How well do first-principles methods describe orthorhombic perovskite TbRhO3?

Volume. Calculations give 11.47 Å³/atom with r²SCAN+U, 11.47 Å³/atom with r²SCAN and 11.35 Å³/atom with r²SCAN+rVV10. Experiment gives 11.51 Å³/atom (294 K, diffraction).